First-principles data

We ran GGA-PBEsol on Zr2PO [R-3m] (at 7.5 GPa) and found that its mean atomic volume is 14 Å³ per atom.

When HgPb$_{2}$S$_{2}$Se [P3m1] is calculated with PET-MAD-S 1.6 (machine-learned potential), the mean atomic volume is 26 Å³ per atom.

We ran r²SCAN on HgO$_{3}$Pb [R32] (+1% biaxial strain in the (0001) plane) and found that its mean atomic volume is 15 Å³ per atom.

When C$_{2}$HfNb [R$\bar{3}$m] is calculated with GGA-PBE, the mean atomic volume is 12 Å³ per atom.

When bismuth disulfide [C2/m] (-1.6% uniaxial strain along [100]) is calculated with MACE-MPA-0+D3(BJ) (machine-learned potential), the mean atomic volume is 23 Å³ per atom.

Experiment gives ZrO2 (P42/nmc) a volume of 11.13 Å³/atom (diffraction). When ZrO2 [P42/nmc] is calculated with LDA, the mean atomic volume is 11 Å³ per atom.

In experiments on unstrained LiH (Fm-3m), the volume is 8.45 Å³/atom (diffraction). When lithium hydride [Fm$\bar{3}$m] (-2% biaxial strain in the (001) plane) is calculated with rev-vdW-DF2, the mean atomic volume is 8 Å³ per atom.

Measurements on unstrained MnPtGa (P63/mmc) find a volume of 15.08 Å³/atom (diffraction). When MnPtGa [P63/mmc] (-2.4% biaxial strain in the (0001) plane) is calculated with optB86b-vdW, the mean atomic volume is 14 Å³ per atom.

When ordered Zr$_{0.5}$Ti$_{0.5}$O$_{2}$ [P$\bar{4}$m2] (at 4 GPa) is calculated with revTPSS, the mean atomic volume is 10 Å³ per atom.

In experiments on ZnS (F-43m), the volume is 19.78 Å³/atom (diffraction). We ran PBEsol+U on sphalerite (zinc sulphide) and found that its mean atomic volume is 18 Å³ per atom.

We ran GGA-PBEsol on Ge$_{7}$Ni$_{7}$PtSi [Cm] (-0.8% biaxial strain in the (001) plane) and found that its mean atomic volume is 13 Å³ per atom.

We ran MACE-MPA-0 (machine-learned potential) on InNa$_{2}$Sn [P6$_{3}$/mmc] and found that its mean atomic volume is 29 Å³ per atom.

We ran optB88-vdW on ordered PtS$_{0.5}$Se$_{0.5}$Te [Pm] (+2% biaxial strain in the (001) plane) and found that its mean atomic volume is 24 Å³ per atom.

We ran GGA-PBEsol on BaZrTi2O7 [Imma] and found that its mean atomic volume is 12 Å³ per atom.

In experiments on Al2CaGe2 (P-3m1), the volume is 21.68 Å³/atom (293 K, diffraction). When Al$_{2}$CaGe$_{2}$ [P$\bar{3}$m1] is calculated with LDA, the mean atomic volume is 20 Å³ per atom.

When unstrained AuRbSe (Cmcm) is measured, the volume is 31.76 Å³/atom (diffraction). We ran GGA-PBEsol on AuRbSe [Cmcm] (+0.8% biaxial strain in the (100) plane) and found that its mean atomic volume is 32 Å³ per atom.